Measurements on AgSbS2 (C2/c) find a band gap of 1.7 eV (miargyrite). When alpha-silver antimony disulfide [C2/c] is calculated with HSE, the calculated bandgap is 1.99 eV. In the lab, Mn3Ge (D0_22, I4/mmm) shows a saturation moment per atom of 0.23 μB (298 K, composition Mn3.4Ge). We ran r²SCAN on D019 Mn3Ge and found that its net magnetization is 0.66 μB/atom. When ErZn2 [Imma] is calculated with r²SCAN, the G-modulus is 49 GPa and the modulus of elasticity in tension is 121 GPa. We ran r2SCAN+rVV10 on the (112) facet of dizirconium silicide (Zr2Si) [I4/mcm] and found that its work function Φ is 3.37 eV. When Pd2GaSn3 [R3m] is calculated with r²SCAN, the net magnetization is 0.00 μB/atom. When UHf3C4 [Cmmm] is calculated with r²SCAN, the net magnetization is 0.00 μB/atom. We ran r²SCAN on Sc5Hg2B8 [P-3m1] and found that its Wulff-averaged surface energy is 1.34 J m⁻², its largest {hkl} Wulff area fraction is 55 %, its ECS flatness is 2.58, its degree of elongation of the equilibrium particle shape is 1, its Wulff crystal sphericity is 0.79 and its 5 nm particle formation energy is -0.608 eV/atom. When Mn2FeRu5 [Amm2] is calculated with r²SCAN, the heat of formation is -0.02 eV/atom. When Cd3Al2Si3P8 [Pc] is calculated with r2SCAN+rVV10, the heat of formation is -0.38 eV/atom. When the neutral oxygen vacancy in Sr2BiAlO6 [Fm-3m] is calculated with r²SCAN, the net magnetic moment of the vacancy supercell relative to the pristine supercell is 0.00 Bohr magnetons. We ran r2SCAN+rVV10 on the (001) facet of SrSn2Se5 [Cmcm] and found that its surface energy per unit area is 0.37 J m⁻². When Ti2Si3S [Cmcm] is calculated with r²SCAN, the volume is 14.6 A^3/atom. When the (001) facet of Sr5Ir4As4Cl2F4 [I4/mmm] is calculated with r2SCAN+rVV10, the surface energy per unit area is 0.33 J m⁻². We ran r²SCAN on the (110) facet of TiTaOs2 [Fm-3m] and found that its surface energy per unit area is 2.40 J m⁻². We ran r²SCAN on Ti9C4O2 [P-3c1] and found that its ρ_calc is 4.86 g/cm3, its formation energy ΔE_cp relative to the most competing phases is 91 meV/atom, its cohesive energy per atom is 6.52 eV/atom and its density of states at the Fermi energy is 0.69 per eV per atom. We ran r²SCAN on ZnInAlTiN4 [Pc] and found that its volume is 12.4 A^3/atom. We ran RPBE on LiYMg6 [P-43m] (compare: mixture) and found that its V_0 (RPBE) is 24.96 A^3/atom, its E_form (GGA-RPBE) is -0.012 eV/atom and its RPBE max. site moment is 0.00 Bohr magnetons. As measured, LaIr2Si2 (I4/mmm) has a volume of 17.18 Å³/atom (diffraction). We ran r2SCAN+rVV10 on LaIr2Si2 [I4/mmm] and found that its volume is 17.5 A^3/atom. When CsMg4B3N6 [P-1] is calculated with r²SCAN, the net magnetization is 0.00 μB/atom. In the lab, Pd5Te (phase not stated) shows a band gap of 0 eV (a metal, no gap). We ran r²SCAN on Pd5Te [P-62m] and found that its calculated bandgap is 0.00 eV. When Mg2PdO4 [Cm] is calculated with r²SCAN, the net magnetization is 0.00 μB/atom. We ran r²SCAN on SrHfN2 [P4/nmm] and found that its ρ_calc is 7.32 g/cm3, its formation energy ΔE_cp relative to the most competing phases is -92 meV/atom and its cohesive energy per atom is 6.07 eV/atom. When In2AlN3 [Cmc2_1] is calculated with r²SCAN, the ΔE for the lowest-energy site swap of two unlike atoms is 0.69 eV. When Mo2Zn2C [P-3m1] is calculated with r2SCAN+rVV10, the calculated bandgap is 0.00 eV. We ran PBEsol's bands and phonons, by Fröhlich's formula on NaGeB3 [R-3m] and found that its Fröhlich parameter max(α_e, α_h) is 0.80. We ran r²SCAN on Li4MgGe2TeSe6 [Cc] and found that its net magnetization is 0.00 μB/atom. When the (001) facet of BaCaSb [I4/mmm] is calculated with r2SCAN+rVV10, the surface energy per unit area is 0.39 J m⁻². When Ti4BeGe5Sb2 [Amm2] is calculated with r²SCAN, the heat of formation is -0.40 eV/atom. When MnIrP [Pnma] is calculated with r²SCAN, the G-modulus is 57 GPa and the modulus of elasticity in tension is 153 GPa. We ran r²SCAN on Tb2MnSe4 [Pnma] and found that its G-modulus is 23 GPa and its modulus of elasticity in tension is 60 GPa. We ran r2SCAN+rVV10 on the (102) facet of KAs [P2_12_12_1] and found that its surface energy per unit area is 0.35 J m⁻². We ran r²SCAN on Bi3O3(AsO4) [R3m] and found that its ρ_calc is 7.92 g/cm3, its formation energy ΔE_cp relative to the most competing phases is 57 meV/atom and its cohesive energy per atom is 4.01 eV/atom.